SevenNet-l3i5 (machine-learned potential) predicts that TlTbSe2 in R-3m has a V/N of 30 Å3/atom.

rigid-ion Morse (force field) predicts that TiGeO4 in Cmmm (+0.75% uniaxial strain along [001]) has a V/N of 10 Å3/atom.

PBEsol+U+SOC predicts that Y2PdAg in P4/mmm has an electronic DOS in a window of about ±0.2 eV centered on the Fermi energy of 0.778 states/eV per atom.

DFT-r2SCAN gives CdMg2N2 in C2/m (cell parameters taken from Mg2ZnN2) a ⟨dNN⟩ of 2.011 Å and a mean Cd-site bond distance (CN = 3) of 2.210 Å.

GW (G0W0@r²SCAN) predicts that ordered Sn0.25Si0.75 in P-4m2 (+3% [100] uniaxial strain, lateral dimensions fixed) has a calculated smallest valence-to-conduction band gap at the same k-point of 0.757 eV.

vdW-DF3-opt2 gives IrTiGe in F-43m an electronic DOS in a window of about ±0.2 eV centered on the Fermi energy of 1.524 states/eV per atom and a mean Fermi speed of 2.200 10⁵ m/s.

Stillinger-Weber (force field) predicts that ZnCd4S4Se in R3m has a Voigt–Reuss–Hill shear modulus of 40.23 GPa, a polycrystalline Young's modulus (Hill) of 99.78 GPa, an elastic constant C11 of 120.9 GPa, an elastic constant C12 of 36.92 GPa, an elastic constant C13 of 33.75 GPa and an elastic constant C33 of 125.1 GPa.

PBEsol+DMFT gives SnTiZrS6 in Cm a maximum dynamically screened moment of a d shell in the paramagnetic state of 0.031 μB and a largest instantaneous d-electron local moment of 1.422 μB.

LDA+SOC gives Ti3Mo3SnGe in R3 an electronic DOS in a window of about ±0.2 eV centered on the Fermi energy of 1.105 states/eV per atom.

DFT-PBEsol predicts that Al5Cu3 in P-6m2 has a ρph(300 K) in the ab plane of 7.855 μΩ-cm, a phonon-induced electrical resistivity in the c direction at room temperature of 10.55 μΩ-cm, a total EPC strength λ of 0.302 and a mean free path le of conduction electrons at room temperature of 15.28 nm.

DFT-PBEsol gives Bi2Ca2Ba in P-3m1 a θD^el of 168.3 K.

When CuSbS2 (chalcostibite, Pnma) is measured, the highest zone-centre phonon is 335 cm⁻¹ (film, Raman). DFT-PBEsol gives chalcostibite CuSbS2 in Pnma (+1.2% uniaxial strain along [100]) (remark: without LO-TO splitting) a highest phonon wavenumber at q = 0 (without LO–TO splitting) of 341 cm⁻¹.